Simulation summary

| crystal | symmetry | case | experiment | method | remark | result |
|---|---|---|---|---|---|---|
| AgCaCl6 | R-3m, no. 166 | constrained to the BaAgCl6 lattice | - | v2-sregTM | - | DOS within ~0.2 eV of E_F 0.286 states/eV per atom |
| In3Au3Ni3Cu | P3m1, no. 156 | - | - | v2-sregTM | - | DOS within ~0.2 eV of E_F 0.454 states/eV per atom |
| Cu6CaAs2 | P4/mmm, no. 123 | +1.12% shear deformation between [110] and [001] | - | SCAN+rVV10 | - | DOS within ~0.2 eV of E_F 0.306 states/eV per atom |
| AlGa3BSb5 | R3m, no. 160 | - | - | BEEF-vdW | - | DOS within ~0.2 eV of E_F 0.042 states/eV per atom |
| Ti2TaCu6 | P6/mmm | at 6 GPa | - | PBEsol | - | DOS within ~0.2 eV of E_F 0.474 states/eV per atom |
| AlMo2Ti3 | P4/mmm, no. 123 | - | - | LDA | - | DOS within ~0.2 eV of E_F 1.006 states/eV per atom |
| OsNaBr6 | R-3m, no. 166 | under 1 GPa | - | PBEsol | - | DOS within ~0.2 eV of E_F 0.641 states/eV per atom; spin polarization near the Fermi level 13.84 %; largest local spin magnetic moment μ_spin 1.635 μ_B |
| antiperovskite AlLu3C | - | - | - | LDA | - | DOS within ~0.2 eV of E_F 0.253 states/eV per atom |
| V2Ta2C3 | R3m, no. 160 | - | - | revTPSS | - | DOS within ~0.2 eV of E_F 0.433 states/eV per atom |
| SnAu | Pm-3m | - | SnAu (δ, P63/mmc): Young's modulus 87 GPa (bulk specimen, nanoindentation), Poisson's ratio 0.3 (bulk specimen, resonance) | PBEsol | - | DOS within ~0.2 eV of E_F 0.418 states/eV per atom; Fermi-surface average of v_F 12.49 10⁵ m/s; Voigt–Reuss–Hill shear modulus 5.62 GPa; Hill Young's modulus E_H 16.53 GPa; relative energy E_rel (reference: P63/mmc structure) 151.3 meV/atom; Poisson's ratio (Voigt–Reuss–Hill average) 0.470 |
| UAsTe | P4/nmm | - | - | PBEsol | - | DOS within ~0.2 eV of E_F 2.578 states/eV per atom; spin polarization near the Fermi level 87.73 %; Voigt–Reuss–Hill shear modulus 39.15 GPa; Hill Young's modulus E_H 101.6 GPa; elastic modulus C11 130.3 GPa; elastic modulus C12 72.32 GPa |
| antimony monophosphide | C2/m, no. 12 | - | - | PBEsol | - | DOS within ~0.2 eV of E_F 0.230 states/eV per atom; Fermi-surface average of v_F 9.675 10⁵ m/s |
| MnHfSb | P4/nmm, no. 129 | constrained to the TiMnSb lattice | - | PBEsol | - | DOS within ~0.2 eV of E_F 0.646 states/eV per atom |
| In2Cu2Pd3 | R-3m, no. 166 | +0.5% biaxial strain parallel to (0001) | - | r2SCAN+SOC | - | DOS within ~0.2 eV of E_F 0.343 states/eV per atom |
| MoPbO2 | P3m1 | - | - | HSE06 | - | DOS within ~0.2 eV of E_F 0.366 states/eV per atom; Fermi-surface average of v_F 6.604 10⁵ m/s |
| Sn2AgNi3Sb | Cm, no. 8 | +3% biaxial strain parallel to (100) | - | TASK | - | DOS within ~0.2 eV of E_F 0.407 states/eV per atom |
| La6In2C | Fm-3m | - | - | PBEsol | - | DOS within ~0.2 eV of E_F 0.979 states/eV per atom |
| AlPtZr | P-62m, no. 189 | -1% uniaxial strain parallel to [1-100] | - | PBEsol | doubtful: the average over energy may be far from the value at the Fermi level itself, and can even change the other way | DOS within ~0.2 eV of E_F 0.639 states/eV per atom |
| Ba4PtSeI2 | P2/m | on the lattice of Ba4PtSI2 | - | PBEsol | - | DOS within ~0.2 eV of E_F 0.801 states/eV per atom |
| Al5PAs4 | R-3m, no. 166 | - | - | r2SCAN+D3(BJ) | - | DOS within ~0.2 eV of E_F 0.316 states/eV per atom |
| SnZr2 | P4/nmm, no. 129 | - | - | TM | - | DOS within ~0.2 eV of E_F 0.755 states/eV per atom |
| TiTaSe4 | C2/m | - | - | vdW-DF-C09 | - | DOS within ~0.2 eV of E_F 0.473 states/eV per atom |
| Ni2MgSrSi2 | P-3m1, no. 164 | constrained to the SrMgPt2Si2 lattice | - | TPSS | - | DOS within ~0.2 eV of E_F 0.485 states/eV per atom |
| Al4Ni3Pt | Im-3m, no. 229 | - | - | LAK | - | DOS within ~0.2 eV of E_F 0.399 states/eV per atom |
| Ni3CaSi2 | P6/mmm, no. 191 | -2% biaxial strain parallel to (10-10) | - | r2SCAN | - | DOS within ~0.2 eV of E_F 0.573 states/eV per atom; total energy per atom referenced to zero strain 10.51 meV/atom; average in-plane stress (tensile positive) -6.202 GPa |
| CrMoO6 | P4/mmm | at 2.5 GPa | - | r2SCAN | - | DOS within ~0.2 eV of E_F 0.445 states/eV per atom |
| BiCoLa4Sb | Amm2, no. 38 | +3% uniaxial strain parallel to [100] | - | AM05 | - | DOS within ~0.2 eV of E_F 0.784 states/eV per atom |
| Ga2Ag2Y | I4/mmm, no. 139 | constrained to the YAg2Al2 lattice | - | v2-sregTM | - | DOS within ~0.2 eV of E_F 0.481 states/eV per atom |
| GaMgB4 | P6/mmm, no. 191 | - | - | r2SCAN | - | DOS within ~0.2 eV of E_F 0.138 states/eV per atom |
| MgMnGe | I4mm, no. 107 | - | MgMnGe (P4/nmm): ordered moment 3.3 μB (for Mn, give or take 0.1, if the moments lie in the basal plane, at 2 K, by neutron diffraction) | PBEsol+SOC | - | DOS within ~0.2 eV of E_F 1.020 states/eV per atom; largest local spin magnetic moment μ_spin 2.766 μ_B; maximum absolute site-resolved orbital moment m_orb 0.051 μ_B |
| Ga3Al2N3Sb2 | Cm | - | - | TASK | - | DOS within ~0.2 eV of E_F 0.084 states/eV per atom |
| Al4CuIr2 | R-3m, no. 166 | +1% biaxial strain parallel to (0001) | - | r2SCAN | - | DOS within ~0.2 eV of E_F 0.223 states/eV per atom; total energy per atom referenced to zero strain 3.270 meV/atom; average in-plane stress (tensile positive) 3.626 GPa |